Simulation summary

- Br$_4$InNa$_2$Tl (P2/m), uniaxial [100] strain of -3%: DFT (LDA) atomic volume 28.4 Å3/atom
- Br$_4$Fr$_2$IP (I4mm): DFT-HSE06 atomic volume 43.9 Å3/atom
- Y2CoRh2Ge (C2/m): DFT-PBEsol atomic volume 16.6 Å3/atom
- InMnPd$_2$ (Fm-3m), (001)-plane biaxial strain: +0.75%: DFT-r2SCAN atomic volume 16.2 Å3/atom
- CsK$_2$Rb$_3$Te$_4$Tl$_2$ (Pm): r²SCAN+SOC atomic volume 46.8 Å3/atom
- BaS2 (I4/mcm): DFT (LDA) atomic volume 25.9 Å3/atom; vs observed: BaS2 (C2/c): volume = 29.04 Å³/atom (diffraction)
- BiF$_2$O$_2$Y (P-4m2): TM atomic volume 14.0 Å3/atom
- CN$_2$Ta$_2$Ti (Ama2): r²SCAN+rVV10 atomic volume 11.2 Å3/atom
- Ag$_2$KO$_3$PS (Cm): DFT-r2SCAN atomic volume 16.3 Å3/atom
- BiGaS$_6$Sb$_2$ (R3m): r²SCAN+D3(BJ)-ATM atomic volume 23.4 Å3/atom
- SSeZn$_2$ (P-4m2): PET-OMat-S+D3(BJ) (machine-learned potential) atomic volume 21.0 Å3/atom
- AlAu (P-6m2): mBEEF atomic volume 18.1 Å3/atom
- HfTi2SiC4 (P3m1): PET-OMat-S (machine-learned potential) atomic volume 13.2 Å3/atom
- AsF$_6$K (R-3), uniaxial [0001] strain of -3%: DFT-r2SCAN atomic volume 13.5 Å3/atom; vs observed: unstrained AsF6K (R-3): volume = 14.17 Å³/atom (291 K, diffraction)
- AlB$_7$N$_8$ (P3m1): PET-OMat-S (machine-learned potential) atomic volume 6.5 Å3/atom
- 15R-SZn, uniaxial [1-100] strain of -1.5%: PET-OMAD-S (machine-learned potential) atomic volume 19.1 Å3/atom; vs observed: unstrained SZn (15-layer polytype, R3m): volume = 19.85 Å³/atom (diffraction)
- B19 IrW, (100)-plane biaxial strain: +1.5%: MS1 atomic volume 14.9 Å3/atom; vs observed: unstrained IrW (Pmma): volume = 14.78 Å³/atom (diffraction)
- GaHf$_2$Sb$_3$ (P-4m2), under 4.5 GPa pressure: DFT-HSE06 atomic volume 21.1 Å3/atom
- AlLaS$_2$ (Pmn2$_1$): AM05 atomic volume 20.7 Å3/atom
- 2H delafossite AlCuO$_2$, under 8 GPa pressure: DFT-r2SCAN atomic volume 9.5 Å3/atom; vs observed: AlCuO2 (P63/mmc) at ambient pressure: volume = 9.99 Å³/atom (diffraction)
- AlMoTi$_2$ (Fm-3m): MS2 atomic volume 15.8 Å3/atom
- AuTa (P4/nmm): N12 atomic volume 17.4 Å3/atom
- rhombohedral KNbO$_3$, uniaxial [1-100] strain of +1.5%: DFT-PBEsol atomic volume 12.9 Å3/atom; vs observed: unstrained KNbO3 (P4mm): volume = 12.98 Å³/atom (diffraction)
- AlBP$_2$ (Pmn2$_1$), uniaxial [001] strain of +1.6%: DFT-r2SCAN atomic volume 15.9 Å3/atom
- CuSScSe (P3m1): DFT-PBEsol atomic volume 19.2 Å3/atom
- Zn3Se2Te (Imm2): DFT-r2SCAN atomic volume 24.6 Å3/atom
- AlIn$_3$P$_2$Sb$_2$ (P3m1): HISS atomic volume 28.2 Å3/atom
- CrPt$_4$V (Pmmm): DFT-HSE06 (remark: doubtful: the cells may be in different spin or electronic states, so their differences needn't come from the stated change) atomic volume 14.8 Å3/atom
- CSi (P4$_2$/mnm), uniaxial [100] strain of -3%: Tersoff (force field) atomic volume 10.3 Å3/atom; vs observed: unstrained CSi (R3m): volume = 10.33 Å³/atom (diffraction)
- AsBi$_4$P (Cm): rVV10 atomic volume 32.3 Å3/atom
- Au$_2$Sc$_3$Zn$_3$ (P-62m): HSE12s atomic volume 19.4 Å3/atom
- CuGa3P2Te2 (P-4m2): PET-OMat-S+D3(BJ) (machine-learned potential) atomic volume 23.3 Å3/atom